Simulation summary

Task: estimate the r2SCAN result for ordered SrSn0.75Si0.25 (Pmm2) (uniaxial strain ε = +1.5% along [001]).
Answer: density of states within about 0.2 eV of the Fermi level 0.362 states/eV per atom, energy relative to the unstrained cell 1.476 meV/atom and uniaxial stress, positive in tension 0.919 GPa

Task: estimate the MACE-MPA-0 (machine-learned potential) result for Ti4CoPt (P4/mmm).
Answer: volume 15 Å³/atom

Task: estimate the PET-OMAD-S (machine-learned potential) result for Al7PAs2Sb4 (R3m).
Answer: shear modulus (Hill average) 29.50 GPa, Young's modulus (Hill average) 75.64 GPa, elastic constant C11 100.4 GPa, elastic constant C12 37.86 GPa, elastic constant C13 32.48 GPa and elastic constant C33 114.3 GPa

Q: What does HSE06 give for MnCoGe (P6_3/mmc) (uniaxial strain ε = -2.25% along [11-20])?
A: The net magnetic moment is 1.6 μB/atom.
Experimentally, MnCoGe (hexagonal Ni2In-type, P63/mmc) has a saturation moment per atom of 0.9267 μB (literature measurement).

Task: estimate the HSE06 result for LaCrH6 (R-3m).
Answer: net magnetic moment 0.0 μB/atom

Task: estimate the PBEsol result for KRbNaHoF6 (P4/nmm).
Answer: largest spin moment on one atom 3.848 μB and energy relative to the F-43m order 50.48 meV/atom

Q: What does PBEsol give for Ta3Sn (Pm-3n) (under an applied pressure of 2 GPa)?
A: The volume is 18 Å³/atom.
In experiments on Ta3Sn (Pm-3n) at ambient pressure, the volume is 18.36 Å³/atom (diffraction).

Q: What does PBEsol give for Cs2Cu2HfSe4 (P2) (C222 atomic arrangement with 100% mixed pairs) (remark: doubtful: it relaxed to a cell whose proportions differ from the given one's by over 8%)?
A: The volume is 27 Å³/atom.

Q: What does r2SCAN give for Sr2MoAgO6 (C2/m)?
A: The density of states within about 0.2 eV of the Fermi level is 0.366 states/eV per atom.

Task: estimate the PET-OMat-S (machine-learned potential) result for Hf3ZrFe8 (R3m).
Answer: lowest optical phonon at the zone centre (negative if imaginary) 75.31 cm⁻¹

Task: estimate the HSE06 result for Cd5OTe4 (I-4m2) (under an applied pressure of 0.5 GPa).
Answer: theoretical band gap 1.2 eV

Q: What does r2SCAN give for HfMnIr2Co2Al2 (P-4m2)?
A: The density of states within about 0.2 eV of the Fermi level is 0.168 states/eV per atom, the spin polarisation near the Fermi level is 81.41 % and the largest spin moment on one atom is 3.351 μB.